Computed values

Formula, Symmetry, Functional, Result, lab value
Zr2SnC MAX phase, -, r²SCAN+D3, bulk modulus 142 GPa, -
YbTe, Fm-3m, PBE0, volume 33 Å³/atom, volume 32.25 Å³/atom (diffraction)